crystal  symmetry  case  lab value  method  remark  result
Hf<sub>4</sub>VRu  P4/mmm, #123  -  -  SevenNet-0 (machine-learned potential)  not the ground state  shear modulus (VRH average) 19.03 GPa; Young's modulus (Voigt–Reuss–Hill average) 53.97 GPa; elastic stiffness c11 156.3 GPa; elastic stiffness c12 120.7 GPa; elastic stiffness c13 96.51 GPa; elastic stiffness c33 103.3 GPa
LaIrAs<sub>2</sub>  R-3m, #166  -  -  DFT-LDA  -  electronic DOS in a window of about ±0.2 eV centered on the Fermi energy 0.065 states/eV per atom
Ba<sub>2</sub>CdCaSe<sub>4</sub>  P2/m, #10  -  -  GGA-PBEsol  -  volume per atom 29 Å^3/atom
In<sub>3</sub>PSb<sub>2</sub>  Imm2, #44  -  -  mTASK  -  hole eff. mass (directional harmonic avg.) 0.080 m₀
TaRuAs  F-43m, #216  -1.5% (111) biaxial strain  -  B3PW91  -  theoretical minimum vertical band gap 2.156 eV
SnFCl  P4/nmm  -  -  HSE  without LO-TO splitting  highest optical phonon frequency at Γ 287 cm-1
NaInSe<sub>2</sub>  P-3m1, #164  (0001) plane strained biaxially by -3%, remaining dimensions unchanged  -  HSE  -  theoretical minimum vertical band gap 2.268 eV
CsAuH<sub>2</sub>  R-3m, #166  -  -  PET-MAD-S 1.6 (machine-learned potential)  doubtful: it relaxed to a cell whose proportions differ from the given one's by over 8%  volume per atom 27 Å^3/atom
silicon(IV) oxide  P2<sub>1</sub>/c, #14  -1.6% (001) biaxial strain  unstrained SiO2 (P3221): volume = 12.56 Å³/atom (298 K, diffraction)  optPBE-vdW  -  volume per atom 14 Å^3/atom
MgAsPN<sub>4</sub>  Cc, #9  -  -  GGA-PBEsol  -  elastic-constant Debye temperature T<sub>D</sub> 565.2 K
2H-SiGe  -  -1.2% (0001) biaxial strain  -  MS1  -  volume per atom 21 Å^3/atom
Ge<sub>8</sub>SSe<sub>3</sub>Te<sub>4</sub>  R-3m, #166  -  -  GAM  -  volume per atom 27 Å^3/atom
Y<sub>2</sub>Sc<sub>2</sub>AlN<sub>5</sub>  R3m, #160  uniaxial strain ∥ [1-100]: +2%  -  PET-OMAD-S+D3(BJ) (machine-learned potential)  without LO-TO splitting  highest optical phonon frequency at Γ 657 cm-1
ThSi2-type barium digermanide  -  -  -  r²SCAN  -  electronic DOS in a window of about ±0.2 eV centered on the Fermi energy 0.356 states/eV per atom; mean ρ<sub>0</sub> × λ over crystal directions 34.10 10⁻¹⁶ Ω m²; ρλ figure of merit for basal-plane transport 29.73 10⁻¹⁶ Ω m²; ρ<sub>0λ</sub> along c 48.29 10⁻¹⁶ Ω m²
SrSi2-type barium silicide  -  -  -  r²SCAN  -  lowest q = 0 optical phonon frequency ν<sub>opt</sub> (minus sign if imaginary) 58.05 cm-1
Pb<sub>2</sub>SnSTe<sub>2</sub>  P3m1, #156  at 1.5 GPa  -  r²SCAN  -  volume per atom 30 Å^3/atom
TiTaSb  I4/mmm, #139  sheared by +3.6% between the [001] and [110] axes  -  HSE  without LO-TO splitting  highest optical phonon frequency at Γ 253 cm-1
Pb3Sn2SeTe4  I4mm  at 1.5 GPa  -  GGA-PBEsol  -  volume per atom 31 Å^3/atom
BaAu2SiTe3Se  P1  -1.6% uniaxial strain along [100]  -  r2SCAN+SOC  -  theoretical electronic band gap 1.0 eV
strontium dioxide  Immm, #71  at 2.5 GPa  -  HSE06+BSE  -  lowest direct exciton binding energy 1.976 eV
Y2H2SeS3  Pm  -0.75% uniaxial strain along [010]  -  r2SCAN+D3(BJ)  -  volume per atom 22 Å^3/atom
CdY3C  Pm-3m  -  -  GGA-PBEsol  -  bulk modulus 77 GPa
AgBi<sub>3</sub>S<sub>6</sub>  P-1, #2  -  -  r²SCAN  -  volume per atom 25 Å^3/atom
SrCaNBr  R-3m, #166  -  -  DFT-LDA  -  lowest q = 0 optical phonon frequency ν<sub>opt</sub> (minus sign if imaginary) 55.95 cm-1
Pb<sub>2</sub>Cd<sub>2</sub>S<sub>3</sub>Te  Pm, #6  -  -  SCAN+rVV10  -  theoretical electronic band gap 1.1 eV
KLu2NbO6  R3  -  -  WC  -  theoretical minimum vertical band gap 3.585 eV
NbNiPt  C2/c, #15  +1.5% (001) biaxial strain  -  r²SCAN  -  lowest q = 0 optical phonon frequency ν<sub>opt</sub> (minus sign if imaginary) 86.71 cm-1
magnesium chromate(VI)  P2<sub>1</sub>/c, #14  -  MgCrO4 (Cmcm): volume = 11.78 Å³/atom (diffraction)  GGA-PBEsol  -  volume per atom 24 Å^3/atom
Mg<sub>4</sub>Al<sub>3</sub>GaAs<sub>4</sub>O<sub>4</sub>  P1, #1  -  -  HSE  -  volume per atom 17 Å^3/atom
Ti<sub>5</sub>Pt<sub>3</sub>  Cmmm, #65  -  -  PET-MAD-S 1.6 (machine-learned potential)  -  bulk modulus 160 GPa
RbKZn<sub>2</sub>F<sub>6</sub>  Fm-3m, #225  -  -  PET-MAD-S 1.6 (machine-learned potential)  -  ΔH<sub>f</sub> -2.9 eV atom⁻¹
Mn<sub>4</sub>Ru<sub>2</sub>Al<sub>3</sub>Ga<sub>3</sub>  I4/mmm, #139  -  -  LDA (VWN)  -  electronic DOS in a window of about ±0.4 eV centered on the Fermi energy 0.847 states/eV per atom; spin polarization around the Fermi energy -50.96 %; largest on-site spin moment 2.274 μB